Task: estimate the HSE result for TbRu2B2 (space group I4/mmm, no. 139) (uniaxially strained by -1.5% along [110]).
Answer: lowest zone-center optical phonon frequency (negative if imaginary) 93.92 cm-1

Task: estimate the PET-MAD-S 1.6+D3(BJ) (machine-learned potential) result for CsCu3Se2 (space group P-3m1).
Answer: elastic constant C44 18.58 GPa, Poisson's ratio (Voigt–Reuss–Hill average) 0.341, longitudinal wave speed c_L in a polycrystal 2.420 km s⁻¹, polycrystalline shear wave velocity 1.188 km s⁻¹ and elastic-constant Debye temperature T_D 130.2 K

Task: estimate the PET-OMAD-S (machine-learned potential) result for MgHg5Se4Te2 (space group P3m1).
Answer: ΔH_f -0.3 eV atom⁻¹

Q: What does GGA-PBEsol give for Hf2NbAlC4 (space group Pmmm, no. 47)?
A: The elastic-constant Debye temperature T_D is 616.0 K.

Q: What does GGA-PBEsol give for W2GaC (space group R3m)?
A: The lowest zone-center optical phonon frequency (negative if imaginary) is 98.17 cm-1.

Task: estimate the GGA-PBEsol result for CaPtN (space group P42/mmc) (+4.5% biaxial strain in the (110) plane).
Answer: volume per atom 17 A^3/atom

Task: estimate the GGA-PBEsol result for Ir2CuTa (space group Fm-3m, no. 225).
Answer: volume per atom 14 A^3/atom

Q: What does GGA-PBEsol give for BaTaNbO6 (space group Cm, no. 8)?
A: The volume per atom is 15 A^3/atom.

Q: What does PET-OMat-S (machine-learned potential) give for CoCu2In2 (space group P3m1, no. 156) (at p = 4 GPa) (remark: without LO-TO splitting)?
A: The ω_max(Γ) is 227 cm-1.

Task: estimate the r²SCAN result for 2H-BaNiO3 (+1% biaxial strain parallel to (0001)).
Answer: lowest zone-center optical phonon frequency (negative if imaginary) 27.18 cm-1, average high-frequency dielectric constant 5.484 and mean long-wavelength refractive index 2.342

Q: What does HSE give for HgRh2NiC (space group P4/mmm, no. 123)?
A: The calculated energy gap is 0.0 eV.

Task: estimate the GGA-PBEsol result for KSnAs (space group R3m, no. 160).
Answer: B_0 29 GPa

Task: estimate the TM result for rocksaline MgMoN2.
Answer: volume per atom 10 A^3/atom
When it is measured, the volume is 9.68 Å³/atom (298 K, diffraction).

Task: estimate the r²SCAN+D3(BJ) result for Hg6SeS5 (space group P1).
Answer: crystal density 8.144 g/cm^3, mean nearest-neighbour distance 2.391 angstrom, length of lattice vector a 4.212 angstrom, lattice parameter b 7.282 angstrom, length of lattice vector c 10.46 angstrom and mean Se–neighbor distance (2 nearest neighbors) 2.491 angstrom

Q: What does GGA-PBEsol give for CuAg3Zn4 (space group P4/mmm)?
A: The B_0 is 119 GPa.

Q: What does GGA-PBEsol give for AgCu2Pt (space group P-6m2)?
A: The elastic-constant Debye temperature T_D is 307.3 K.

Task: estimate the GGA-PBEsol result for ZrTiO4 (space group Pc) (remark: without LO-TO splitting).
Answer: ω_max(Γ) 767 cm-1
Measurements on ZrTiO4 (zirconium titanate, Zr/Ti disordered, Pbcn) find a highest zone-centre phonon of 790 cm⁻¹ (powder, Raman spectroscopy).

Task: estimate the DD-RSH-CAM result for BaLa2ZrO6 (space group R3, no. 146).
Answer: calculated E_g^dir 7.057 eV

Q: What does PET-MAD-S 1.6 (machine-learned potential) give for ordered Mg0.6Zn0.4Te (space group I-4m2, no. 119)?
A: The ΔH_f is -0.9 eV atom⁻¹.

Q: What does r²SCAN give for TiIr (space group Cmmm, no. 65) (-1.5% biaxial strain parallel to (001))?
A: The lowest zone-center optical phonon frequency (negative if imaginary) is 103.9 cm-1.

Q: What does optB88-vdW give for La2PdCu (space group P4/mmm)?
A: The volume per atom is 25 A^3/atom.

Task: estimate the PET-MAD-S 1.6 (machine-learned potential) result for In3Zn2Sn (space group P4/mmm).
Answer: ΔH_f 0.1 eV atom⁻¹

Task: estimate the r²SCAN+D3(BJ) result for HgMg3S3Se (space group R3m, no. 160).
Answer: ΔH_f -1.3 eV atom⁻¹

Q: What does r²SCAN give for Mn2FeAl3 (space group P4/mmm)?
A: The density of states within about 0.2 eV of the Fermi energy is 0.602 states/eV per atom, the spin polarization near E_F is -36.33 % and the maximum site-projected spin moment is 3.127 μ_B.